{"formula": "rhombohedral SnSiC2", "sg": "R3m", "xc": "SevenNet-l3i5 (machine-learned potential)", "bulk modulus [GPa]": 158}
{"formula": "CsCl-type PdAl", "case": "under biaxial strain of -0.5% in the (110) plane", "xc": "MACE-MPA-0 (machine-learned potential)", "energy relative to the unstrained cell [meV/atom]": 0.543, "mean in-plane stress, positive in tension [GPa]": -1.226}
{"formula": "vacancy-ordered double perovskite potassium hexachlorotitanate(IV)", "sg": "Fm-3m", "case": "under uniaxial strain of -0.8% in the [110] direction", "experimental value": "unstrained K2TiCl6 (Fm-3m): density = 2.4 g/cm³ (298 K)", "xc": "DFT (PBEsol)", "density [g/cm³]": 2.462, "mean distance to the nearest neighbour [Å]": 2.572, "shortest distance from Ti to its first shell of neighbours [Å]": 2.331, "longest distance from Ti to its first shell of neighbours [Å]": 2.335, "mean transverse strain [%]": 0.212}
{"formula": "YAl3Ga2N6", "sg": "P3m1", "case": "-3.6% biaxial strain in the (0001) plane, other dimensions held", "xc": "PET-OMat-S (machine-learned potential)", "remark": "without LO-TO splitting", "top optical phonon [cm⁻¹]": 776}
{"formula": "tetragonal PbZrS2F2", "sg": "P4mm", "xc": "SevenNet-0 (machine-learned potential)", "energy of formation [eV per atom]": -1.9}
{"formula": "wurtzite AlAs", "sg": "P63mc", "experimental value": "AlAs (zincblende, F-43m): smallest direct gap = 3.14 eV (300 K, transmission)", "xc": "RPBE", "computed smallest direct gap [eV]": 1.744}
{"formula": "tetragonal Na2Zn", "sg": "I4/mcm", "xc": "DFT-LDA", "density of states within about 0.2 eV of the Fermi level [states/eV per atom]": 0.429}
{"formula": "monoclinic K6TaNbO16", "sg": "C2", "case": "under biaxial strain of -1% in the (001) plane", "xc": "MACE-MPA-0+D3(BJ) (machine-learned potential)", "energy relative to the unstrained cell [meV/atom]": 0.614, "mean in-plane stress, positive in tension [GPa]": -0.639}
{"formula": "hexagonal CoCu", "sg": "P-6m2", "case": "under biaxial strain of +1.6% in the (10-10) plane", "xc": "SCAN", "net moment [μB per atom]": 0.9}
{"formula": "trigonal Al6NP2As3", "sg": "P3m1", "xc": "MACE-MPA-0 (machine-learned potential)", "shear modulus (Hill average) [GPa]": 27.62, "Young's modulus (Hill average) [GPa]": 74.79, "elastic constant C11 [GPa]": 107.5, "elastic constant C12 [GPa]": 73.76, "elastic constant C13 [GPa]": 60.71, "elastic constant C33 [GPa]": 170.8}
{"formula": "ZrC", "sg": "P63mc", "experimental value": "ZrC (Fm-3m): volume = 12.98 Å³/atom (298 K, diffraction)", "xc": "PET-MAD-S 1.6 (machine-learned potential)", "volume [Å³ per atom]": 16}
{"formula": "monoclinic HfZr2TiO8", "sg": "Pm", "xc": "DFT (PBEsol)", "shortest distance from Ti to its first shell of neighbours [Å]": 1.935, "longest distance from Ti to its first shell of neighbours [Å]": 2.302}
{"formula": "monoclinic TaSnPt2Te8", "sg": "P2/m", "xc": "DFT (r2SCAN)", "remark": "doubtful: it relaxed to a cell whose proportions differ from the given one's by over 8%", "density of states within about 0.4 eV of the Fermi level [states/eV per atom]": 0.495}
{"formula": "Na2H2SbCl", "sg": "Pm", "xc": "PET-OMat-S (machine-learned potential)", "remark": "without LO-TO splitting", "top optical phonon [cm⁻¹]": 1608}
{"formula": "calcium hydride chloride", "case": "two-dimensional crystal", "xc": "DFT (PBEsol)", "height between the outermost atoms [Å]": 5.008, "lattice constant a [Å]": 3.652, "mean distance from the Cl site to its 8 nearest neighbours [Å]": 2.968}
{"formula": "trigonal HfSi3C4", "sg": "P3m1", "xc": "WC", "computed smallest direct gap [eV]": 0.884}